When anti-bixbyite Mg3As2 is calculated with r2SCANh, the V/N is 24 A^3/atom. In experiments on Mg3As2 (Ia-3), the volume is 23.43 Å³/atom (diffraction). When MgIrAs2Se6 in P21 is calculated with r2SCAN+rVV10, the V/N is 23 A^3/atom. We ran r²SCAN on triclinic Cu3BaPSe5 in P1 and found that its V/N is 24 A^3/atom. When triclinic indium oxide In3O5 in P1 is calculated with r²SCAN, the V/N is 13 A^3/atom. We ran r²SCAN on orthorhombic niobium boride Nb5B3 in Cmmm and found that its V/N is 13 A^3/atom. We ran r²SCAN on triclinic lithium molybdenum telluride Li2MoTe3 in P1 and found that its V/N is 28 A^3/atom. We ran r²SCAN on orthorhombic intermetallic CsPbBi in Pnma and found that its V/N is 51 A^3/atom. We ran r²SCAN on CuCoSe2 in R3m (no spin) and found that its V/N is 19 A^3/atom. We ran r²SCAN on orthorhombic zinc vanadium nitride ZnVN2 in Pna21 and found that its V/N is 11 A^3/atom. We ran r2SCAN+rVV10 on orthorhombic gallium tin tantalum oxide GaSnTaO6 in Pna21 and found that its V/N is 11 A^3/atom. We ran r²SCAN on monoclinic indium tungsten oxide In2W2O5 in P21/c and found that its V/N is 15 A^3/atom. We ran r2SCAN+rVV10 on monoclinic VIn2AsSe6 in P21/m and found that its V/N is 25 A^3/atom.